crystal, symmetry, system, theory, volume [Å^3/atom], expt.
BiRbSTe, R3m, -, DFT-r2SCAN, 34, -
V2NbTa2N5, P3m1, -, DFT-HSE06, 10, -
In5N4P, R3m, -, WC, 18, -
CaLaPdCu, F-43m, -, r2SCAN-L, 23, -
KGeBi, R3m, -, SG4, 33, -
Co4Ni, Immm, +1.2% biaxial strain in the (100) plane, MEAM (force field), 11, -
Zn5OSe4, I-4m2, -, DFT (LDA), 19, -
alpha-cristobalite GeO2, -, -1% isotropic strain within the (100) plane, DFT-PBEsol, 15, unstrained GeO2 (P42/mnm): volume = 9.21 Å³/atom (diffraction)
AlZnCa4, P4/mmm, -, DFT-r2SCAN, 31, -
In4GaP2Sb3, R3m, -, DFT-HSE06, 30, -
Al2NP, P3m1, -0.5% biaxial strain in the (0001) plane, PET-OMAD-S (machine-learned potential), 15, -
InB4N3P2, Imm2, -, DFT-r2SCAN, 10, -
Ga4HgP4Se, R3m, -, DFT-HSE06, 22, -
ordered MgS0.25Te0.75, Cm, +2% isotropic strain within the (001) plane, PBEsol+D3(BJ), 30, -
Ti2WZn, Fm-3m, -, DFT-r2SCAN, 16, -
NiNb, P4/nmm, -, DFT-HSE06, 14, -